Computed values

Within CHGNet 0.3.0 (machine-learned potential), La$_2$FeTiO$_6$ [P4/mmm] is found to have a modulus of rigidity (Hill average) of 58.50 GPa, a polycrystalline Young's modulus (Hill) of 156.9 GPa, an elastic tensor component C$_{11}$ of 240.0 GPa, an elastic tensor component C$_{12}$ of 144.1 GPa, an elastic tensor component C$_{13}$ of 110.5 GPa and an elastic tensor component C$_{33}$ of 268.5 GPa.

Within PET-OMat-S (machine-learned potential), MgCo$_3$Ni$_3$Sn$_6$ [Cmm2] (-0.8% equibiaxial strain in (001)) is found to have an E(ε) − E(0) of 1.398 meV/atom and a direction-averaged in-plane stress σ$_{ip}$ (positive for tension) of -1.757 GPa.

HgZn$_3$S$_3$Se [P3m1] (+3% uniaxial deformation along [1$\bar{1}$00]) was studied in MACE-MPA-0 (machine-learned potential), where its volume equals 22.9 A^3/atom.

In$_2$GaAlO$_6$ [R3] was studied in PBE, where its harmonic average of the effective mass of holes over crystal directions equals 1.766 m₀, its modulus of rigidity (Hill average) equals 79.18 GPa, its polycrystalline Young's modulus (Hill) equals 204.3 GPa, its elastic tensor component C$_{11}$ equals 320.2 GPa and its elastic tensor component C$_{12}$ equals 142.1 GPa.

Within r2SCAN, SbVSe$_2$Te$_2$ [P2/m] is found to have a DOS within ~0.4 eV of E$_F$ of 0.399 states/eV per atom and a maximum atom-resolved spin moment of 1.676 μB.

Within optB86b-vdW, fcc Cu is found to have a DOS within ~0.2 eV of E$_F$ of 0.297 states/eV per atom, a mean Fermi velocity ⟨v$_F$⟩ of 11.06 10⁵ m/s, a modulus of rigidity (Hill average) of 53.59 GPa, a polycrystalline Young's modulus (Hill) of 143.7 GPa, an elastic tensor component C$_{11}$ of 187.5 GPa and an elastic tensor component C$_{12}$ of 132.2 GPa. Experiment gives it a shear modulus of 48 GPa (fcc), a Young's modulus of 124 GPa (bulk), a C11 of 169 GPa (cubic, single crystal, 298 K, adiabatic) and a C12 of 121.4 GPa (cubic, single crystal, 298 K).

Sc5AlN6 [P31m] was studied in PBE, where its volume equals 13.0 A^3/atom.

Within GLLB-SC, Cd$_2$Zn$_2$S$_3$Se [P3m1] is found to have a harmonic average of the effective mass of holes over crystal directions of 0.415 m₀.

NbAs [P6$_3$/mmc] was studied in PBEsol, where its DOS within ~0.2 eV of E$_F$ equals 0.382 states/eV per atom, its mean Fermi velocity ⟨v$_F$⟩ equals 2.980 10⁵ m/s, its modulus of rigidity (Hill average) equals 99.55 GPa, its polycrystalline Young's modulus (Hill) equals 250.6 GPa, its elastic tensor component C$_{11}$ equals 223.5 GPa and its elastic tensor component C$_{12}$ equals 114.6 GPa.

Within PBE, YSe [Fm-3m] (on the lattice of YS) is found to have an avg. NN distance r$_{NN}$ of 2.764 angstrom and an average Se-site bond length (6 nearest neighbors) of 2.764 angstrom.

RuCoSi4 [P4/mmm] was studied in PBE, where its volume equals 13.9 A^3/atom.

Within PBE, NiV$_2$S$_4$ [C2/m] is found to have a unit cell dimension a of 12.20 angstrom, a length of lattice vector b of 3.228 angstrom, a cell parameter along the c axis of 5.853 angstrom, a theoretical density of 4.627 g/cm3, an avg. NN distance r$_{NN}$ of 2.331 angstrom and a β (conventional cell) of 115.9 deg.

Within PBEsol, Cu$_2$CdTiTe$_4$ [I$\bar{4}$2m] (+1% uniaxial deformation along [110]) is found to have a volume of 28.8 A^3/atom.

Within RPBE+U, Ca$_3$VSe$_4$ [Pm$\bar{3}$m] is found to have a m$_e$* of 1.06 m₀.

Au$_7$Zn [P2/m] (+0.75% uniaxial deformation along [010]) was studied in PBEsol, where its maximum first-shell Zn–neighbour separation r$_{max}$ equals 2.942 angstrom and its strain averaged over the two transverse directions equals -0.296 %.

CaW$_6$O$_{18}$ [P6/mmm] was studied in PET-MAD-S 1.6 (machine-learned potential), where its volume equals 14.3 A^3/atom.

Within PBE, CoNi2Si6 [P-3m1] is found to have a DOS within ~0.2 eV of E$_F$ of 0.200 states/eV per atom.

Within MACE-MPA-0 (machine-learned potential), TiWIr$_2$ [P4/mmm] is found to have a B$_0$ of 254 GPa.

FeNbO$_4$ [Cmcm] was studied in PBEsol (remark: doubtful), where its formation energy equals -1.97 eV atom⁻¹.

Within PBEsol, Ti$_2$HfMoC$_4$ [C2/m] (-2.4% uniaxial deformation along [010]) is found to have a volume of 10.4 A^3/atom.

LiNbO2 [P63/mmc] was studied in PBEsol, where its calculated VBM–CBM gap equals 1.66 eV.

Within r2SCAN+D3(BJ), TiOCl [Pmmn] (-3% equibiaxial strain in (001)) is found to have a volume of 15.7 A^3/atom. In experiments on unstrained TiOCl (Pmmn), the volume is 17.06 Å³/atom (diffraction).

Si2CGe [I-42d] (-1% biaxial strain in the (001) plane) was studied in LDA (remark: without LO-TO splitting), where its highest optical phonon frequency at Γ equals 722 cm-1.

Cd$_2$SSe [P3m1] (+1% uniaxial deformation along [0001]) was studied in PBEsol, where its volume equals 26.4 A^3/atom.

Within MACE-MPA-0 (machine-learned potential), Cd3Mn2Te5 [R-3m] (remark: not the ground state) is found to have a lowest ω$_{opt}$(Γ) (< 0 if imaginary) of 13.05 cm-1.

Within PBE, delafossite CuRhO2 [R-3m] (+3% biaxial strain in the (0001) plane) is found to have a volume of 12.7 A^3/atom. Measurements on unstrained CuRhO2 (R-3m) find a volume of 11.71 Å³/atom (diffraction).

Within PBEsol, Al2AsSb [C222] (-1.5% uniaxial strain along [100]) is found to have a volume of 25.8 A^3/atom.

Within PBEsol, Ta$_2$Mo$_4$Co$_7$ [R3m] is found to have a DOS within ~0.4 eV of E$_F$ of 1.198 states/eV per atom, a near-E$_F$ spin polarization of -1.47 % and a maximum atom-resolved spin moment of 0.368 μB.

Within PBEsol, GeSi$_2$ [C2/m] (+3% [100] uniaxial strain, lateral dimensions fixed) is found to have a calculated VBM–CBM gap of 0.21 eV.

Within r2SCAN, K2FeSi2O6 [C2221] is found to have a magnetic moment of 0.36 μ_B/atom.

ZrS$_2$ [P6$_3$/mmc] was studied in MACE-MPA-0 (machine-learned potential) (remark: doubtful: it includes the strain energy of another functional's geometry), where its energy relative to the Fm$\bar{3}$m phase equals -102.0 meV/atom.

Within GW (G₀W₀@PBE), RbPbI$_2$Br [P4/mmm] (under an applied pressure of 3 GPa) is found to have a calculated VBM–CBM gap of 1.64 eV.